Simulation summary

Calculations on Cl6 Na3 Sc1 in R$\bar{3}$, #148 with r2SCAN+D3(BJ)-ATM yield an energy of formation of -2.29 eV per atom. Calculations on Ga2NSb in Pmc21 with r2SCAN yield a density of states within about 0.2 eV of the Fermi level of 0.173 states/eV per atom. Calculations on F4 O2 Rb2 Se1 in I4/mmm, #139 with SevenNet-0 (machine-learned potential) yield a bulk modulus of 17 GPa. With HSE06, we obtain for Au5 Cr1 in Cmmm, #65 a calculated band gap of 0.00 eV. Calculations on Ir2 Sc1 Zr1 in P4/mmm, #123 with HSE06 yield an elastic constant C13 of 139.3 GPa, an elastic constant C33 of 295.3 GPa, an elastic constant C44 of 79.72 GPa, a Poisson's ratio (Hill average) of 0.306, a longitudinal speed of sound in a polycrystal of 4.789 km/s and a transverse speed of sound in a polycrystal of 2.530 km/s. With PBEsol, we obtain for half-Heusler ZrRhBi (remark: doubtful) a mean electronic relative permittivity of 18.84 and a long-wavelength refractive index (mean over directions) of 4.341. With HSE06, we obtain for Fe4 Ga4 Ge1 Si1 in C2/m, #12 (remark: not the ground state) an energy of formation of -0.01 eV per atom. With evGW@r2SCAN, we obtain for Br3 Cs1 K2 in Immm, #71 (at 6 gigapascals) a calculated band gap of 8.00 eV. Calculations on Ag3 Au1 Ta6 in Amm2, #38 with PET-OMat-S (machine-learned potential) yield a transverse speed of sound in a polycrystal of 2.000 km/s and an elastic Debye temperature of 255.6 K. With r2SCAN, we obtain for CsRbK2I4 in P2/m a volume of 49.6 Å³ per atom. Calculations on ordered NbW$_{0.25}$Mo$_{0.75}$ in P4/mmm, #123 with WC yield a calculated band gap of 0.00 eV. With HSE06, we obtain for In2 P2 Sr1 in R$\bar{3}$m, #166 a calculated band gap of 0.88 eV. With GFN1-xTB (tight binding), we obtain for C1 Ge2 Si5 in I$\bar{4}$2m, #121 ([110]–[001] shear strain: +1.5%) an energy relative to the unstrained cell of 0.892 meV/atom and a shear stress of 0.993 GPa. Calculations on Hg1 Li1 Pt1 Ta1 in F$\bar{4}$3m, #216 (lattice parameters set to LiTaPtZn values) with mTASK yield a calculated band gap of 1.64 eV. Calculations on H1 Rb1 S1 in Cmcm, #63 (+2% equibiaxial strain in (001)) with r2SCAN+D3(BJ) yield a calculated band gap of 3.63 eV. With PBEsol, we obtain for BaPb2V6O18 in C2 a hole mass (harmonic mean over directions) of 3.868 m_e, a shear modulus (Hill average) of 20.60 GPa, a Young's modulus (Hill average) of 54.19 GPa, a highest zone-centre vibration of the computed cell of 964.9 cm⁻¹, a Poisson's ratio (Hill average) of 0.316 and a longitudinal speed of sound in a polycrystal of 4.024 km/s. With HSE06, we obtain for Ga2 S2 Te1 in Cc, #9 a calculated band gap of 2.68 eV. With PBEsol, we obtain for Au1 Ba2 Pt1 in Amm2, #38 (at 1.5 gigapascals) a lowest optical phonon at the zone centre (negative if imaginary) of 54.69 cm⁻¹. Calculations on Sn1 Te4 Zn2 in I$\bar{4}$, #82 with HSE06 yield a lowest optical phonon at the zone centre (negative if imaginary) of 54.12 cm⁻¹. With PET-OMat-S (machine-learned potential), we obtain for Al2 Mo1 Ti3 in P$\bar{3}$m1, #164 a volume of 16.1 Å³ per atom. With HSE06+BSE, we obtain for K1 Mg1 Na1 S4 Si1 in I222, #23 a refractive index at 589 nm with excitons of 2.288. Calculations on Cl4 O4 Sc3 V1 in Fmm2, #42 with r2SCAN+D3(BJ) (remark: doubtful) yield a mean electron mass of 4.37 electron masses. With r2SCAN+rVV10, we obtain for CoCuSn2 in P-3m1 a volume of 17.3 Å³ per atom. With vdW-DF-cx, we obtain for 1T-NbTe$_2$ a volume of 26.2 Å³ per atom. Experimentally, NbTe2 (C2/m) has a volume of 26.20 Å³/atom (diffraction).